Simulation summary

Calculations on CoMoIrRh [Pmmm, No. 47] with DFT (LDA) yield an average volume per atom of 12.9 Å³/atom.
Calculations on Bi10Te3 [R-3m, No. 166] with r²SCAN+D3(BJ) yield a heat of formation of -0.10 eV atom⁻¹.
Calculations on K3BiAs6Se12 [P-3, No. 147] with MS1 yield an electron effective mass m* of 0.38 m₀.
With PET-MAD-S 1.6+D3(BJ) (machine-learned potential), we obtain for Ag5FBr4 [I4/mmm, No. 139] (remark: without LO-TO splitting) a highest Γ-point phonon frequency of 227 cm-1.
Calculations on CdAl2O4 [P21/m] with SevenNet-l3i5+D3(BJ) (machine-learned potential) yield a heat of formation of -2.49 eV atom⁻¹. Experimentally, CdAl2O4 (phase not stated) has a formation enthalpy of -1919 kJ/mol, or -2.8413 eV/atom (298 K).
Calculations on MnBeSeTe [P3m1] with MACE-MPA-0 (machine-learned potential) yield an incompressibility of 45 GPa.
Calculations on TaCrAl6 [P4/mmm, No. 123] with PET-OMat-S (machine-learned potential) yield an average volume per atom of 15.2 Å³/atom.
With DFT-HSE06, we obtain for KLaTi2O6 [C2/m, No. 12] a calculated band gap of 5.16 eV.
Calculations on Lu2SSe2 [Imm2, No. 44] with DFT-PBEsol (remark: doubtful: it relaxed to a cell whose proportions differ from the given one's by over 8%) yield an average volume per atom of 25.6 Å³/atom.
With HSE06+D3, we obtain for C2H8MgN2O4Te2 [P2_1/c, No. 14] (external pressure of 8 GPa) a lattice parameter along the a axis of 7.458 Å, a length of lattice vector b of 9.350 Å, a c of 6.013 Å, a mass per unit volume of 3.298 g cm⁻³, a mean nearest-neighbour (NN) spacing of 1.176 Å and an average distance from the Te site to its first coordination shell of 1.982 Å.
With optB88-vdW, we obtain for Sc4Li3Zn [P4/mmm, No. 123] an average volume per atom of 20.0 Å³/atom.
Calculations on wurtzite ZnTe (-0.8% (10-10) biaxial strain) with CHGNet 0.3.0 (machine-learned potential) yield an average volume per atom of 29.5 Å³/atom. Experimentally, unstrained ZnTe (P63mc) has a volume of 27.59 Å³/atom (diffraction).
With DFT-r2SCAN, we obtain for Sc3Ti5N8 [R-3m, No. 166] (uniaxial strain ε = -2% along [1-100]) a mean transverse strain ε_trans of 0.437 %.
With PET-OMAD-S (machine-learned potential), we obtain for Cs4CdZnGe2 [C2/m] an average volume per atom of 38.1 Å³/atom.
Calculations on Ag8Sn3 [C2/m, No. 12] with SevenNet-0 (machine-learned potential) yield an average volume per atom of 19.8 Å³/atom.
With r²SCAN+rVV10, we obtain for CaMgAuSi2 [I-4m2] (on the lattice of SrMgAuSi2) a D(E) averaged from about 0.2 eV below to about 0.2 eV above EF of 0.209 states/eV per atom.
Calculations on Ni4Cu5Al3 [P3m1, No. 156] with DFT-r2SCAN yield a D(E) averaged from about 0.4 eV below to about 0.4 eV above EF of 0.450 states/eV per atom.
With DFT-HSE06, we obtain for GeSe2 [I-42d] (-0.5% biaxial strain in the (110) plane) a calculated lowest direct band-gap energy E_dir of 2.811 eV, a strain energy Es of 0.172 meV atom⁻¹ and a mean in-plane normal stress in the tension-positive convention of -0.186 GPa. In the lab, unstrained GeSe2 (P21/c) shows a band gap of 2.5 eV (crystalline).
With DFT-HSE06, we obtain for BaSr2CaS4 [Cmmm, No. 65] (-2% (001) biaxial strain) (remark: doubtful) an electron effective mass m* of 0.41 m₀.
Calculations on AgZnAsO4 [I-4, No. 82] with SevenNet-0 (machine-learned potential) yield an incompressibility of 46 GPa.
Calculations on TiWO5 [Amm2, No. 38] with SevenNet-l3i5 (machine-learned potential) (remark: without LO-TO splitting) yield a highest Γ-point phonon frequency of 845 cm-1.
With PBEsol+D3(BJ), we obtain for Se [C2/m, No. 12] a calculated band gap of 0.00 eV. Experiment gives Se (hexagonal tellurium structure) a band gap of 1.8 eV (298 K).
Calculations on Hf3Zr2MnGaSb2 [Amm2, No. 38] ((001)-layered antiferromagnetic order) with DFT-PBEsol yield a D(E) averaged from about 0.4 eV below to about 0.4 eV above EF of 0.585 states/eV per atom, a largest on-site spin moment of 3.604 Bohr magnetons and a ΔE vs. FM start of 1.54 meV per Mn atom.
With DFT-HSE06, we obtain for LuCu6O8 [Fm-3m, No. 225] an average volume per atom of 13.0 Å³/atom.
Calculations on HfTa2Pt2S10 [C2/m] with DFT (LDA) yield an average volume per atom of 18.7 Å³/atom.
With HISS, we obtain for C5H4N2O3S2 [P-1] (at 1 GPa) a calculated band gap of 3.46 eV.
With r²SCAN+D3(BJ), we obtain for Hf2Zr2S7Se [P3m1, No. 156] (+2% uniaxial deformation along [0001], cell otherwise fixed) an electron effective mass m* of 0.69 m₀.
Calculations on CmS2 [P21/m] with HISS yield a magnetic moment of 0.02 μB/atom.
Calculations on Ti2Nb2Ge3 [R-3m, No. 166] with DFT-PBEsol yield an average volume per atom of 17.5 Å³/atom.
Calculations on Ba2AlP2 [Cmc21] with PET-OMat-S (machine-learned potential) yield a softest optical mode frequency at q = 0 (negative if unstable) of 46.46 cm-1.
With optB86b-vdW, we obtain for Co2PdGeSi2 [P4/mmm, No. 123] a D(E) averaged from about 0.2 eV below to about 0.2 eV above EF of 0.681 states/eV per atom, a spin polarization ratio near the Fermi energy of -36.79 % and a largest on-site spin moment of 0.509 Bohr magnetons.
With DFT-r2SCAN, we obtain for RuNi3Al4 [P4/mmm, No. 123] an average volume per atom of 12.1 Å³/atom.